Within HSE12s, BaCu2P4 (Fddd, No. 70) is found to have a calculated band gap of 0.00 eV. CuNi3 (110) (P4/mmm, No. 123) (film thickness 3.5 Å) was studied in r²SCAN, where its calculated band gap equals 0.00 eV. Within rev-vdW-DF2, ZrPtAl (P-62m) is found to have a calculated band gap of 0.00 eV. Within HSE06, AlCuIrZr (110) (F-43m, No. 216) (film thickness 4.4 Å) is found to have a calculated band gap of 0.00 eV. FeRu3Sc4 (I4/mmm, No. 139) was studied in PBEsol+DMFT, where its calculated band gap equals 0.00 eV. Within HISS, N2TiZr2 (010) (C2/m, No. 12) (film thickness 9.2 Å) is found to have a calculated band gap of 0.00 eV. SnTi3 (100) (I4/mmm, No. 139) (film thickness 6.0 Å) was studied in HSE06, where its calculated band gap equals 0.00 eV. Within HISS, Cs2Cd2SPo2 (C2/m) is found to have a calculated band gap of 2.00 eV. Experimentally, bulk Ge2Pt (Pnnm) has a band gap of 0 eV (metallic, no gap). Ge2Pt (311) (Fm-3m, No. 225) (film thickness 9.0 Å) was studied in PBEsol, where its calculated band gap equals 0.00 eV. The (100) surface of BeZnGe2As4 (I-4) (8.3 Å film) was studied in HISS, where its calculated band gap equals 1.11 eV. Within PBEsol, the (100) surface of K2NaSbO4 (I-4) (15.3 Å film) is found to have a calculated band gap of 2.50 eV. Within optB88-vdW, the (100) surface of SrMgPd (Pnma) (15.0 Å film) is found to have a calculated band gap of 0.00 eV. Within HSE06, the (100) surface of Sr3Ga4 (Immm) (10.7 Å film) is found to have a calculated band gap of 0.00 eV. NbPt12Ti2V (I4/mmm, No. 139) was studied in mBEEF (remark: doubtful: the cell isn't fully relaxed), where its calculated band gap equals 0.00 eV. As measured, P0.5As0.5 (alloy, Cmce) has a band gap of 0.26 eV (absorption edge from polarised infrared reflection). AsP (R-3m, No. 166) was studied in HSE06+D3(BJ), where its calculated band gap equals 0.00 eV. Mg8Pt6Sc (10-11) (R-3, No. 148) (film thickness 12.3 Å) was studied in HSE06, where its calculated band gap equals 0.00 eV.